First-principles data

compound	symmetry	system	experimental value	functional	remark	result
GaAs with 6% AlAs, doped with 10^19 cm⁻³ Zn, grown at 900 °C with anion share 0.66	-	-	-	r²SCAN	in holes, at the solubility limit	log₁₀(doping limit/cm⁻³) 20.71
(001)-oriented CaYCuBr6 surface	C2, #5	-	-	r²SCAN+rVV10	-	surface energy σ 0.09 J/m^2
Pt3Au2	P-3m1	-	-	r²SCAN	the magnetic order is undecided	net magnetization 0.05 μ_B/atom
ReAlSi	I41/amd	-	-	r²SCAN	-	net magnetization 0.00 μ_B/atom
(001)-oriented LaRu2Ge2 surface	I4/mmm, #139	another cut	-	r²SCAN	-	surface energy σ 1.28 J/m^2
EuCuSeF	P4/nmm	-	volume 18.14 Å³/atom (diffraction)	r²SCAN	-	V/N 17.7 Å³/atom
Sb solute in Rh under +0.6 GPa at T = 360 °C	-	-	-	LDA	positive pressure is hydrostatic tension	vacancy-impurity binding energy E_B 0.396 eV; migration barrier for solute–vacancy exchange 0.881 eV; solute relaxation volume 5.41 Å^3; log₁₀ solute diffusivity (cm²/s) -28.44
potassium orthosilicate	P42/nmc, #137	-	-	r²SCAN	-	calculated density 2.74 g/cc; cohesive energy E_c 4.35 eV per atom
surface of NC–Si–O–Si–SH dimers strained by +2%	-	-	-	GGA-PBE	-	steric and strain contribution to the energy 0.35 eV per dimer; ionisation energy I 6.67 eV
YPt5Al2	I4/mmm	-	-	r²SCAN	-	calculated band-gap energy 0.00 eV
(211)-oriented YCu surface	Pm-3m, #221	-	-	GGA-PBE	-	surface energy σ 1.16 J/m^2
(101)-oriented AcAgSi surface	I41md, #109	-	-	r²SCAN	-	surface energy σ 1.13 J/m^2
cesium hexafluoronickelate(IV)	Fm-3m, #225	-	-	r²SCAN+U	-	V/N 19.5 Å³/atom
zinc-doped GaSb containing 25 mol% GaAs, with a dopant concentration of 10^19.35 cm⁻³, after growth in 10^−4 bar of hydrogen at 400 °C and anion share 0.5 followed by annealing at 350 °C	-	-	-	r²SCAN	-	log₁₀ of the hole density in cm⁻³ 19.35; log₁₀ of the solute saturation concentration in cm⁻³ 20.45; supersaturation expressed as a chemical potential difference -0.451 eV
WC/HfO2 (2.8 nm)/SiO2 (0.4 nm) with 1 N in the oxygen plane and 2 Pt in the contact plane	-	-	-	PBEsol interface line-up with HSE06 oxide band edges	-	effective work function 4.71 eV
Be4AsTe2I	I-4, #82	-	-	HSE	-	calculated band-gap energy 2.23 eV